DFT results

According to LDA, the Ge1 Hf1 Ni1 Si1 (010) surface (P21/m, monoclinic) (3.7 Å film) (remark: doubtful: it includes the strain energy of another functional's geometry) has a γ_surf of 2.00 J m⁻².

According to PBEsol, Al5 Cu1 (Cmmm, orthorhombic) has a DOS near E_F (about ±0.4 eV) of 0.352 states/eV per atom.

When BiSeI (Pnma) is measured, the volume is 32.34 Å³/atom (293 K, diffraction). According to MACE-MPA-0 (machine-learned potential), bismuth selenoiodide (Pnma, orthorhombic) has an atomic volume of 38.3 Å³/atom.

According to PBE, a neutral Li interstitial in Hf1 Li1 Y1 Zr1 (P3m1, trigonal) (36-atom cell) (remark: doubtful: the cells may differ in a second way, such as a distortion that only some of them made, so their differences needn't come from the stated change) has a DOS near E_F (about ±0.4 eV) of 1.023 states/eV per atom.

At the PBE level, Ge1 O8 Si2 Sn1 (C2, monoclinic) shows an enthalpy of formation of -2.12 eV/atom.

At the PBEsol level, As1 In5 P4 (R3m, rhombohedral) (remark: doubtful: the gap is so narrow that the bands may be crossed or inverted) shows a computed bandgap energy of 0.02 eV.

In the lab, the (110) surface of Ni (Fm-3m) shows a work function of 5.04 eV (fcc, single crystal, (110) face, photoemission). According to PBEsol, the nickel (110) surface (Fm-3m, cubic) (6.2 Å film) has an E_vac − E_F of 4.21 eV.

According to PBEsol, Ca2 Ga1 O6 Ta1 (I4/m, tetragonal) (remark: doubtful) has a directional harmonic mean hole mass ⟨1/m_h*⟩⁻¹ of 2.279 m_e.